Relaxed structures from a DFT study of Re on Si's site in Si2CN4 (Aea2)

They can include metastable forms and reference structures, such as a clean host or a free molecule. Learned potentials proposed many of the starting structures, and made any amorphous part.

A periodic cell (C12N48ReSi23, charge -1), relaxed in r2SCAN with forces of up to 0.17 eV/Å left:
84
Lattice="10.9346 0 0 5.4673 -6.963 -7.2743 5.4673 6.963 -7.2743" pbc="T T T"
C 21.557 -0.164 -14.374
C 16.43 0.019 -14.315
N 19.273 -1.192 -11.895
C 19.157 0.008 -11.899
C 13.647 0.059 -11.872
N 13.3 1.212 -11.917
N 13.994 -1.096 -11.768
N 19.036 1.208 -11.836
Si 7.769 -4.178 -9.73
Si 13.168 -4.142 -9.696
Si 10.452 -2.783 -9.727
Si 16.924 2.724 -9.683
Si 11.416 2.878 -9.714
Si 14.202 4.118 -9.689
Si 15.952 -2.943 -9.642
Si 8.655 4.159 -9.622
N 10.861 -1.155 -9.534
C 10.938 0.047 -9.537
N 11.017 1.25 -9.486
C 16.46 -0.114 -9.411
N 16.596 1.089 -9.432
N 16.329 -1.307 -9.325
N 17.174 -3.963 -9.083
N 8.943 -3.129 -8.991
N 12.932 3.206 -8.954
N 11.658 -3.752 -8.944
N 14.398 -3.234 -8.907
N 7.491 3.116 -8.91
N 15.694 3.676 -8.944
N 10.204 3.821 -8.924
Si 11.475 -4.121 -7.267
Si 8.786 -2.774 -7.32
Si 14.087 -2.701 -7.288
N 13.356 -1.172 -7.315
Si 13.098 2.839 -7.28
Si 15.877 4.052 -7.274
Si 10.395 4.173 -7.252
N 15.9 -5.944 -7.206
C 13.435 0.025 -7.19
Si 7.692 2.828 -7.227
Re 5.749 -4.19 -7.116
N 8.513 -1.118 -7.103
N 11.081 -5.746 -7.015
C 8.337 0.066 -7.025
N 13.497 1.218 -7.029
N 10.853 5.781 -7.007
N 8.187 1.256 -6.884
N 5.369 5.614 -6.888
N 12.981 -3.779 -6.502
N 7.595 -3.679 -6.543
N 10.281 -3.14 -6.519
N 6.153 3.084 -6.517
N 11.591 3.172 -6.513
N 14.344 3.762 -6.543
N 8.867 3.884 -6.503
N 15.549 -2.727 -6.404
Si 7.596 -4.081 -4.902
Si 14.213 4.145 -4.875
Si 13.131 -4.141 -4.828
Si 10.393 -2.852 -4.824
Si 11.485 2.798 -4.828
Si 6.039 2.856 -4.831
Si 8.778 4.221 -4.81
Si 4.829 -2.637 -4.725
C 10.956 -0.039 -4.585
N 11.147 1.15 -4.614
N 10.768 -1.231 -4.5
N 5.736 1.234 -4.505
C 5.43 0.084 -4.37
N 5.132 -1.07 -4.164
N 11.595 -3.859 -4.086
N 6.089 -3.672 -4.116
N 8.868 -3.206 -4.085
N 13.033 3.142 -4.139
N 7.535 3.268 -4.079
N 4.801 3.81 -4.121
N 10.272 3.77 -4.081
N 3.336 -3.131 -4.02
N 7.989 1.163 -2.271
C 2.812 -0.007 -2.153
C 8.228 -0.016 -2.214
N 2.895 1.193 -2.249
N 8.453 -1.199 -2.117
N 2.743 -1.208 -2

A periodic cell (C12N48ReSi23, charge -3), relaxed in r2SCAN with forces of up to 0.19 eV/Å left:
84
Lattice="10.9346 0 0 5.4673 -6.963 -7.2743 5.4673 6.963 -7.2743" pbc="T T T"
C 16.446 -0.064 -14.274
C 10.67 0.171 -14.136
C 13.603 -0.088 -11.972
N 13.546 1.116 -11.957
N 13.659 -1.296 -11.931
N 19.319 -1.203 -11.765
C 19.149 -0.008 -11.846
N 18.949 1.178 -11.847
N 11.709 3.086 -11.24
N 16.012 -1.1 -9.855
Si 13.077 -4.238 -9.787
Si 10.397 -2.908 -9.702
Si 15.787 -2.813 -9.719
C 16.27 0.053 -9.652
Si 16.951 2.832 -9.699
Si 8.776 4.123 -9.678
Si 14.23 4.067 -9.678
Si 7.588 -4.126 -9.636
Si 11.528 2.726 -9.605
N 10.848 -1.286 -9.49
C 10.999 -0.095 -9.405
N 16.5 1.231 -9.45
N 11.152 1.098 -9.265
N 14.182 -3.151 -9.15
N 11.582 -3.924 -8.971
N 17.048 -3.658 -9.015
N 7.541 3.143 -8.956
N 8.895 -3.211 -8.937
N 13.051 3.084 -8.876
N 10.282 3.715 -8.907
N 15.764 3.847 -8.938
Si 14.233 -2.761 -7.44
Si 11.553 -4.203 -7.267
N 13.463 -1.194 -7.274
Si 7.63 2.773 -7.286
Si 15.897 4.306 -7.257
Si 8.804 -2.849 -7.247
Si 13.195 2.786 -7.196
Si 10.404 4.077 -7.239
N 8.742 -1.14 -7.07
C 8.324 -0.01 -7.062
C 13.545 -0.008 -7.085
N 11.218 -5.846 -6.973
Re 5.641 -2.898 -7.019
N 5.76 -1.23 -6.992
N 7.965 1.144 -7.005
N 10.74 5.716 -6.964
N 5.34 5.88 -6.974
N 13.595 1.185 -6.84
N 5.123 -5.61 -6.731
N 13.077 -3.805 -6.561
N 6.119 3.188 -6.561
N 7.596 -3.698 -6.479
N 10.338 -3.251 -6.519
N 11.64 3.131 -6.5
N 8.873 3.711 -6.549
N 14.365 3.839 -6.509
Si 7.68 -4.189 -4.878
Si 13.228 -4.128 -4.874
Si 5.932 2.736 -4.916
Si 8.674 4.06 -4.877
Si 10.433 -2.883 -4.843
Si 11.461 2.794 -4.816
Si 14.196 4.134 -4.825
Si 5.09 -2.793 -4.739
N 5.494 1.129 -4.664
N 10.717 -1.23 -4.576
C 10.923 -0.042 -4.608
N 11.116 1.147 -4.582
C 5.425 -0.045 -4.369
N 7.462 3.029 -4.192
N 10.188 3.725 -4.153
N 11.706 -3.763 -4.102
N 8.956 -3.307 -4.054
N 3.502 -3.213 -4.067
N 12.988 3.145 -4.093
N 4.773 3.728 -4.103
N 5.33 -1.198 -4.011
N 8.268 -1.289 -2.183
C 8.155 -0.09 -2.231
N 8.021 1.107 -2.232
N 2.501 1.167 -2.159
N 2.909 -1.218 -2.09
C 2.705 -0.021 -2.148

A periodic cell (C12N48ReSi23, charge -1), relaxed in r2SCAN:
84
Lattice="10.9346 0 0 5.4673 -6.963 -7.2743 5.4673 6.963 -7.2743" pbc="T T T"
C 16.432 0.019 -14.317
N 19.282 -1.179 -11.918
C 13.629 0.044 -11.882
C 19.166 0.022 -11.924
N 13.291 1.2 -11.924
N 19.044 1.221 -11.867
N 13.966 -1.115 -11.78
Si 7.803 -4.196 -9.775
Si 13.161 -4.163 -9.704
Si 15.959 -2.959 -9.658
Si 10.452 -2.779 -9.727
Si 16.934 2.708 -9.701
Si 11.424 2.88 -9.713
Si 14.213 4.106 -9.702
Si 8.66 4.152 -9.633
N 10.82 -1.148 -9.506
C 10.929 0.051 -9.519
N 16.625 1.065 -9.47
N 11.037 1.252 -9.477
C 16.471 -0.133 -9.43
N 16.321 -1.324 -9.328
N 17.203 -3.98 -9.142
N 11.66 -3.748 -8.951
N 8.945 -3.152 -8.997
N 12.94 3.211 -8.957
N 15.702 3.653 -8.956
N 14.417 -3.289 -8.909
N 7.497 3.105 -8.922
N 10.207 3.822 -8.929
N 13.398 -1.164 -7.388
N 15.879 -5.977 -7.281
Si 11.476 -4.116 -7.276
Si 8.75 -2.817 -7.321
Si 14.108 -2.704 -7.299
Si 13.111 2.841 -7.286
Si 15.899 4.037 -7.289
Si 10.392 4.171 -7.257
Re 5.7 -4.211 -7.227
C 13.466 0.03 -7.221
Si 7.7 2.798 -7.24
N 8.45 -1.164 -7.093
C 16.113 6.777 -7.143
N 11.124 -5.75 -7.023
C 8.322 0.028 -7.041
N 13.517 1.22 -7.025
N 10.815 5.786 -7.004
N 8.222 1.228 -6.926
N 5.439 5.6 -6.934
N 7.542 -3.719 -6.557
N 14.359 3.778 -6.562
N 12.975 -3.748 -6.507
N 10.256 -3.167 -6.529
N 6.16 3.052 -6.524
N 11.602 3.18 -6.524
N 8.866 3.859 -6.511
N 15.57 -2.736 -6.413
Si 7.584 -4.093 -4.908
Si 14.231 4.161 -4.896
Si 13.135 -4.126 -4.84
Si 10.386 -2.856 -4.84
Si 6.038 2.846 -4.834
Si 11.497 2.801 -4.84
Si 8.776 4.207 -4.822
Si 4.848 -2.647 -4.736
C 10.961 -0.037 -4.608
N 11.157 1.152 -4.616
N 10.771 -1.23 -4.547
N 5.699 1.238 -4.486
C 5.425 0.078 -4.362
N 5.156 -1.083 -4.161
N 13.055 3.146 -4.174
N 11.597 -3.853 -4.099
N 6.096 -3.677 -4.109
N 8.865 -3.216 -4.1
N 7.542 3.244 -4.089
N 4.814 3.829 -4.129
N 10.275 3.768 -4.098
N 3.344 -3.124 -4.033
N 7.945 1.137 -2.269
N 2.932 1.176 -2.313
C 2.829 -0.02 -2.188
C 8.227 -0.033 -2.216
N 8.497 -1.207 -2.124
N 2.738 -1.215 -2.007

A periodic cell (C24N96ReSi47, charge +3), relaxed in r2SCAN:
168
Lattice="0 -13.9259 0 0 0 -14.5487 10.9346 -6.963 -7.2743" pbc="T T T"
N 10.78 -8.283 -21.568
C 10.901 -7.114 -21.559
N 10.195 -17.029 -21.012
Si 7.668 -18.076 -19.379
Si 8.739 -9.789 -19.388
Si 10.395 -16.691 -19.262
N 8.385 -8.153 -19.179
C 8.23 -6.959 -19.18
N 10.838 -15.105 -19.125
N 8.102 -5.76 -19.144
N 7.52 -10.749 -18.652
N 10.265 -10.124 -18.655
N 8.875 -17.085 -18.627
Si 7.689 -11.112 -16.977
Si 4.986 -9.766 -17.003
Si 10.418 -9.781 -16.967
Si 6.002 -4.149 -16.971
Si 8.713 -16.739 -16.936
N 8.343 -15.123 -16.678
C 8.196 -13.927 -16.717
N 8.05 -12.732 -16.7
N 5.285 -8.153 -16.66
N 10.79 -8.157 -16.71
C 5.454 -6.958 -16.714
N 5.606 -5.766 -16.696
N 7.515 -17.736 -16.223
N 10.252 -17.086 -16.234
N 6.169 -10.749 -16.235
N 3.452 -10.163 -16.246
N 8.901 -10.139 -16.233
N 4.796 -3.164 -16.222
Si 10.412 -16.726 -14.554
Re 0.495 -11.12 -14.582
Si 6.035 -11.126 -14.562
Si 8.749 -9.783 -14.555
Si 3.38 -9.716 -14.602
Si 2.235 -4.145 -14.552
Si 7.679 -18.093 -14.549
Si 4.961 -16.742 -14.545
N 5.304 -15.117 -14.267
N 10.792 -15.115 -14.27
C 5.467 -13.925 -14.306
N 5.609 -12.728 -14.283
N 2.824 -8.184 -14.292
N 8.356 -8.169 -14.273
C 2.723 -6.974 -14.324
C 8.209 -6.974 -14.3
N 2.6 -5.785 -14.306
N 8.059 -5.779 -14.262
N 0.106 -12.852 -14.213
N 6.168 -17.717 -13.798
N 8.89 -17.097 -13.82
N 7.535 -10.764 -13.808
N 2.08 -10.714 -13.776
N 4.808 -10.142 -13.804
N 10.267 -10.132 -13.809
N 0.71 -3.841 -13.788
N 3.439 -3.185 -13.796
Si 8.721 -16.738 -12.158
Si 7.685 -11.117 -12.132
Si 4.967 -9.769 -12.118
Si 10.413 -9.772 -12.139
Si 0.559 -4.127 -12.091
Si 6.015 -4.146 -12.124
Si 3.301 -2.834 -12.118
N 2.586 -12.73 -11.974
Si 2.236 -11.111 -12.019
C 10.932 -20.88 -11.865
N 2.909 -15.116 -11.901
C 2.756 -13.931 -11.947
C 8.209 -13.933 -11.867
N 5.312 -8.149 -11.873
C 5.476 -6.955 -11.884
C 0.034 -6.939 -11.854
N 8.371 -15.129 -11.808
N 8.053 -12.74 -11.847
N 10.779 -8.147 -11.845
N 0.179 -5.753 -11.819
N 5.634 -5.763 -11.836
N 7.54 -17.727 -11.379
N 10.262 -17.079 -11.414
N 0.684 -10.764 -11.375
N 6.164 -10.755 -11.384
N 3.436 -10.117 -11.369
N 8.9 -10.142 -11.383
N 2.071 -3.771 -11.366
N 4.81 -3.166 -11.37
Si 10.338 -16.636 -9.791
Si 7.678 -18.108 -9.714
Si 4.964 -16.735 -9.692
Si 0.528 -11.118 -9.665
Si 5.999 -11.109 -9.707
Si 3.276 -9.751 -9.678
Si 8.738 -9.794 -9.714
Si 2.228 -4.129 -9.684
C 0.007 -13.928 -9.455
C 5.492 -13.923 -9.453
C 2.748 -6.945 -9.452
N 5.357 -15.12 -9.421
N 10.818 -15.112 -9.358
N 0.162 -12.732 -9.427
N 5.633 -12.726 -9.422
N 8.429 -8.164 -9.402
N 2.887 -8.143 -9.421
C 8.255 -6.974 -9.444
N 2.604 -5.751 -9.431
N 8.113 -5.775 -9.402
N 2.058 -10.75 -8.966
N 7.514 -10.74 -8.957
N 10.249 -10.197 -8.954
N 4.792 -10.128 -8.96
N 0.705 -3.783 -8.956
N 6.189 -17.712 -8.944
N 8.929 -17.133 -8.939
N 3.448 -3.16 -8.95
Si 8.621 -16.698 -7.305
Si 2.216 -11.109 -7.283
Si 7.638 -11.089 -7.287
Si 10.384 -9.961 -7.282
Si 4.941 -9.773 -7.284
Si 5.992 -4.162 -7.274
Si 0.55 -4.143 -7.279
Si 3.285 -2.801 -7.274
C 8.192 -13.898 -7.051
N 2.917 -15.108 -6.993
N 8.356 -15.096 -7.021
C 2.759 -13.915 -7.027
N 2.602 -12.719 -6.996
N 8.037 -12.715 -7.022
N 5.338 -8.163 -6.996
C 0.016 -6.956 -7.031
C 5.487 -6.97 -7.027
N 0.175 -5.763 -7
N 5.644 -5.776 -6.994
N 7.524 -17.722 -6.518
N 0.692 -10.754 -6.544
N 6.146 -10.754 -6.529
N 8.887 -10.177 -6.519
N 3.421 -10.113 -6.548
N 2.069 -3.78 -6.536
N 4.803 -3.17 -6.526
Si 4.952 -16.738 -4.851
Si 0.54 -11.123 -4.88
Si 6.005 -11.115 -4.853
Si 3.284 -9.746 -4.883
Si 2.222 -4.136 -4.866
N 5.339 -15.122 -4.569
C 5.481 -13.926 -4.6
N 5.62 -12.728 -4.564
N 2.864 -8.153 -4.555
C 2.728 -6.954 -4.601
N 2.582 -5.76 -4.569
N 0.152 -12.719 -4.526
N 6.158 -17.723 -4.099
N 2.083 -10.774 -4.142
N 4.791 -10.126 -4.117
N 0.706 -3.77 -4.112
N 3.435 -3.168 -4.104
Si 2.328 -11.154 -2.516
Si 0.57 -4.13 -2.453
Si 3.294 -2.827 -2.434
N 2.902 -15.108 -2.177
C 0.055 -6.95 -2.171
N 0.232 -5.77 -2.166
C 2.693 -13.933 -2.145
N 2.446 -12.744 -2.019
N 0.724 -10.679 -1.773
N 2.062 -3.767 -1.67

A periodic cell (C24N96ReSi47, charge +1, atomic moments summing to 1.8 μB), relaxed in r2SCAN:
168
Lattice="0 -13.9259 0 0 0 -14.5487 10.9346 -6.963 -7.2743" pbc="T T T"
N 10.611 -19.885 -21.491
N 10.91 -8.352 -21.514
C 10.769 -7.172 -21.533
N 10.154 -16.889 -21.011
Si 7.656 -18.075 -19.376
Si 8.747 -9.784 -19.402
Si 10.366 -16.665 -19.3
N 8.369 -8.154 -19.188
C 8.205 -6.96 -19.171
N 8.051 -5.766 -19.106
C 10.928 -13.892 -19.004
N 10.73 -15.079 -18.941
N 7.529 -10.747 -18.654
N 10.27 -10.117 -18.661
N 8.855 -17.089 -18.619
Si 7.692 -11.108 -16.979
Si 4.968 -9.779 -16.995
Si 10.42 -9.77 -16.976
Si 5.988 -4.149 -16.962
Si 8.703 -16.741 -16.939
N 8.312 -15.126 -16.654
C 8.189 -13.928 -16.71
N 8.064 -12.73 -16.705
N 5.307 -8.158 -16.695
N 10.783 -8.145 -16.711
C 5.457 -6.962 -16.726
N 5.599 -5.768 -16.69
N 3.454 -10.169 -16.252
N 7.503 -17.733 -16.213
N 10.238 -17.091 -16.229
N 6.175 -10.748 -16.236
N 8.904 -10.134 -16.232
N 4.78 -3.167 -16.215
Si 10.401 -16.734 -14.552
Si 6.019 -11.107 -14.56
Si 3.3 -9.794 -14.586
Si 8.746 -9.779 -14.554
Si 7.664 -18.081 -14.539
Si 4.939 -16.737 -14.54
Re 0.36 -11.217 -14.544
Si 2.245 -4.19 -14.54
N 5.304 -15.112 -14.275
N 10.777 -15.115 -14.276
C 5.467 -13.919 -14.31
N 5.621 -12.723 -14.283
N 2.818 -8.205 -14.317
N 8.364 -8.159 -14.279
C 2.765 -6.999 -14.332
C 8.202 -6.966 -14.298
N 2.706 -5.797 -14.288
N 8.039 -5.772 -14.254
N 6.153 -17.709 -13.791
N 8.881 -17.097 -13.811
N 2.092 -10.787 -13.804
N 7.529 -10.752 -13.806
N 4.797 -10.132 -13.814
N 10.26 -10.134 -13.803
N 0.706 -3.935 -13.791
N 3.419 -3.17 -13.793
Si 8.725 -16.738 -12.141
Si 2.204 -11.099 -12.095
Si 7.678 -11.104 -12.129
Si 4.943 -9.773 -12.134
Si 10.415 -9.78 -12.128
Si 0.56 -4.147 -12.089
Si 6.004 -4.142 -12.117
Si 3.289 -2.808 -12.116
N 2.935 -15.103 -11.851
C 2.727 -13.919 -11.877
C 8.2 -13.924 -11.878
N 2.514 -12.731 -11.851
N 8.047 -12.729 -11.853
N 5.303 -8.149 -11.87
C 5.466 -6.955 -11.886
N 8.355 -15.12 -11.835
N 10.794 -8.157 -11.848
N 5.626 -5.762 -11.841
N 0.191 -5.747 -11.721
N 7.527 -17.717 -11.372
N 10.253 -17.089 -11.407
N 0.667 -10.726 -11.393
N 6.159 -10.742 -11.387
N 3.425 -10.131 -11.38
N 8.898 -10.136 -11.377
N 2.068 -3.76 -11.366
N 4.798 -3.168 -11.366
Si 7.663 -18.111 -9.706
Si 4.953 -16.733 -9.691
Si 10.38 -16.727 -9.747
Si 0.52 -11.097 -9.699
Si 6 -11.101 -9.712
Si 3.269 -9.762 -9.702
Si 8.758 -9.805 -9.697
Si 2.223 -4.128 -9.69
C -0.001 -13.914 -9.474
C 5.481 -13.918 -9.462
C 10.933 -13.949 -9.458
N 0.15 -12.719 -9.457
C 2.751 -6.944 -9.463
N 7.984 -5.817 -9.46
N 5.323 -15.111 -9.429
N 10.707 -15.131 -9.377
N 5.644 -12.724 -9.434
N 8.489 -8.17 -9.366
N 2.901 -8.14 -9.442
C 8.23 -6.996 -9.447
N 2.6 -5.75 -9.427
N 2.042 -10.732 -8.969
N 7.512 -10.735 -8.956
N 4.785 -10.133 -8.964
N 0.703 -3.772 -8.953
N 6.174 -17.7 -8.936
N 8.931 -17.203 -8.922
N 10.257 -10.231 -8.947
N 3.439 -3.162 -8.943
Si 8.623 -16.696 -7.299
Si 2.204 -11.1 -7.292
Si 7.657 -11.097 -7.284
Si 10.422 -9.962 -7.273
Si 4.939 -9.776 -7.289
Si 0.542 -4.141 -7.279
Si 5.986 -4.149 -7.264
Si 3.272 -2.803 -7.269
N 8.106 -15.113 -7.2
C 8.088 -13.909 -7.127
N 2.897 -15.108 -6.996
C 2.742 -13.914 -7.042
N 2.587 -12.719 -7.026
N 8.06 -12.715 -7.008
N 5.331 -8.16 -7.013
C 0.004 -6.958 -7.041
C 5.47 -6.964 -7.041
N 0.165 -5.764 -7.018
N 5.613 -5.768 -7.008
N 3.422 -10.123 -6.551
N 7.507 -17.727 -6.509
N 0.686 -10.75 -6.542
N 6.153 -10.748 -6.534
N 8.9 -10.172 -6.526
N 2.057 -3.781 -6.531
N 4.784 -3.167 -6.515
Si 0.539 -11.114 -4.871
Si 6.013 -11.108 -4.856
Si 3.282 -9.77 -4.877
Si 2.215 -4.146 -4.86
Si 4.937 -16.74 -4.838
N 5.314 -15.118 -4.561
C 0.006 -13.924 -4.603
C 5.476 -13.924 -4.603
N 0.153 -12.727 -4.561
N 5.639 -12.729 -4.58
N 2.884 -8.161 -4.574
C 2.739 -6.964 -4.615
N 2.59 -5.769 -4.589
N 6.142 -17.722 -4.089
N 2.08 -10.778 -4.148
N 4.797 -10.13 -4.12
N 0.7 -3.789 -4.107
N 3.421 -3.176 -4.095
Si 2.271 -11.132 -2.487
Si 0.565 -4.176 -2.444
Si 3.266 -2.835 -2.419
C 2.704 -13.949 -2.169
N 0.221 -5.808 -2.197
N 2.852 -15.14 -2.148
N 2.525 -12.752 -2.105
N 0.738 -10.704 -1.79
N 2.062 -3.816 -1.665

A periodic cell (C24N96ReSi47, charge -1), relaxed in r2SCAN with forces of up to 0.10 eV/Å left:
168
Lattice="0 -13.9259 0 0 0 -14.5487 10.9346 -6.963 -7.2743" pbc="T T T"
N 10.906 -8.334 -21.483
N 10.092 -16.68 -20.97
Si 7.65 -18.045 -19.37
Si 8.75 -9.758 -19.439
Si 10.321 -16.586 -19.299
N 8.363 -8.128 -19.231
C 8.203 -6.933 -19.191
N 8.034 -5.743 -19.088
C 10.881 -13.856 -18.909
N 10.648 -15.026 -18.718
N 7.536 -10.725 -18.678
N 10.261 -10.094 -18.671
N 8.818 -17.056 -18.584
Si 7.703 -11.108 -17.008
Si 4.984 -9.794 -17.017
Si 10.408 -9.746 -16.991
Si 5.97 -4.16 -16.958
Si 8.675 -16.733 -16.912
C 10.92 -20.849 -16.767
N 8.124 -12.729 -16.779
N 5.42 -8.184 -16.757
C 5.495 -6.982 -16.76
C 8.188 -13.931 -16.702
N 10.77 -8.12 -16.714
N 5.579 -5.781 -16.703
N 8.249 -15.129 -16.564
N 6.187 -10.778 -16.26
N 3.474 -10.149 -16.29
N 7.482 -17.748 -16.196
N 10.214 -17.087 -16.209
N 8.899 -10.127 -16.239
N 4.76 -3.19 -16.211
Si 6.017 -11.126 -14.581
Si 3.278 -9.813 -14.615
Si 8.739 -9.787 -14.559
Si 7.642 -18.09 -14.523
Si 4.92 -16.754 -14.538
Si 10.376 -16.742 -14.535
Re 0.199 -11.199 -14.532
Si 2.224 -4.187 -14.536
N 2.994 -8.154 -14.41
C 2.839 -6.966 -14.356
N 5.321 -15.139 -14.267
C 5.495 -13.948 -14.323
C 10.918 -13.923 -14.313
N 5.682 -12.759 -14.319
N 8.358 -8.169 -14.278
C 8.192 -6.976 -14.29
N 10.737 -15.114 -14.242
N 2.714 -5.768 -14.242
N 8.026 -5.783 -14.239
N 6.127 -17.735 -13.782
N 8.861 -17.114 -13.79
N 7.531 -10.769 -13.821
N 2.063 -10.701 -13.85
N 4.797 -10.166 -13.839
N 10.25 -10.143 -13.804
N 0.685 -3.922 -13.808
N 3.397 -3.149 -13.796
Si 2.116 -11.063 -12.204
Si 4.917 -9.816 -12.162
Si 8.717 -16.764 -12.109
Si 7.675 -11.12 -12.142
Si 10.412 -9.797 -12.123
Si 5.976 -4.169 -12.108
Si 0.545 -4.125 -12.114
Si 3.269 -2.769 -12.124
N 2.966 -15.06 -11.854
C 2.668 -13.889 -11.91
C 8.192 -13.942 -11.884
N 2.372 -12.722 -11.901
N 8.066 -12.742 -11.866
N 5.294 -8.184 -11.898
C 5.441 -6.988 -11.897
N 8.316 -15.14 -11.842
N 10.8 -8.177 -11.846
N 5.589 -5.791 -11.836
N 0.179 -5.72 -11.743
N 7.5 -17.742 -11.363
N 10.237 -17.117 -11.39
N 6.153 -10.766 -11.404
N 0.634 -10.649 -11.392
N 3.406 -10.181 -11.405
N 8.888 -10.143 -11.389
N 2.046 -3.726 -11.371
N 4.774 -3.181 -11.367
Si 7.65 -18.126 -9.69
Si 10.43 -16.852 -9.682
Si 4.93 -16.749 -9.693
Si 0.503 -11.057 -9.725
Si 5.995 -11.117 -9.729
Si 3.258 -9.783 -9.744
Si 8.757 -9.824 -9.703
Si 2.201 -4.126 -9.707
C 5.455 -13.932 -9.475
N 0.133 -12.691 -9.483
N 2.927 -8.141 -9.494
C 2.74 -6.95 -9.507
C 8.198 -7.021 -9.456
N 7.904 -5.855 -9.492
N 2.558 -5.758 -9.461
N 10.704 -15.202 -9.373
N 5.265 -15.119 -9.44
N 5.641 -12.741 -9.447
N 8.478 -8.192 -9.371
N 7.506 -10.759 -8.977
N 2.021 -10.711 -8.974
N 10.247 -10.264 -8.96
N 4.775 -10.146 -8.992
N 0.687 -3.755 -8.961
N 6.151 -17.705 -8.929
N 8.911 -17.238 -8.916
N 3.42 -3.181 -8.938
N 7.929 -15.108 -7.391
Si 8.626 -16.656 -7.297
Si 2.191 -11.079 -7.302
Si 7.666 -11.113 -7.301
Si 10.429 -9.898 -7.288
Si 4.941 -9.773 -7.322
Si 0.53 -4.138 -7.29
Si 3.253 -2.8 -7.271
N 10.346 -19.914 -7.199
C 7.997 -13.918 -7.208
Si 5.981 -4.13 -7.249
C 2.723 -13.903 -7.064
N 2.58 -12.706 -7.052
N 5.34 -8.149 -7.077
C 10.614 -7.159 -7.094
C 5.472 -6.952 -7.058
N 0.167 -5.769 -7.051
N 2.869 -15.1 -7.019
N 8.045 -12.729 -6.992
N 5.605 -5.756 -6.978
N 6.154 -10.739 -6.561
N 8.894 -10.174 -6.55
N 3.424 -10.107 -6.578
N 7.486 -17.687 -6.494
N 0.676 -10.744 -6.541
N 2.035 -3.771 -6.528
N 4.76 -3.157 -6.509
Si 0.541 -11.108 -4.858
Si 6.026 -11.1 -4.885
Si 3.292 -9.78 -4.896
Si 2.203 -4.149 -4.857
Si 4.916 -16.734 -4.829
N 5.285 -15.108 -4.558
C 5.481 -13.919 -4.616
N 0.187 -12.75 -4.618
N 5.681 -12.731 -4.613
N 2.927 -8.156 -4.598
C 2.765 -6.963 -4.637
N 2.61 -5.768 -4.618
C 0.025 -0.017 -4.622
N 2.093 -10.773 -4.187
N 6.122 -17.716 -4.082
N 4.808 -10.139 -4.147
N 0.681 -3.833 -4.108
N 3.397 -3.167 -4.091
Si 2.29 -11.14 -2.509
Si 0.546 -4.237 -2.436
Si 3.24 -2.839 -2.406
N 2.778 -12.751 -2.295
C 2.806 -13.952 -2.23
C 0.009 -7.063 -2.18
N 0.252 -5.88 -2.207
N 2.848 -15.153 -2.11
N 0.774 -10.843 -1.863
N 2.043 -3.839 -1.67
